First-principles data

TASK predicts that tetragonal calcium gold oxide CaAu2O4 (I4_1/a, #88) has a calculated Eg^dir of 2.191 eV. HSE gives monoclinic germanium(IV) oxide (P2_1/c, #14) a calculated Eg^dir of 5.578 eV. When GeO2 (rutile, P42/mnm) is measured, the band gap is 4.68 eV (10 K, optical absorption). HSE gives trigonal hafnium titanium tin carbide HfTi2SnC4 (P3m1, #156) a calculated Eg^dir of 1.553 eV. DD-RSH-CAM gives orthorhombic barium strontium zinc fluoride BaSrZnF6 (Imm2, #44) a calculated Eg^dir of 11.02 eV.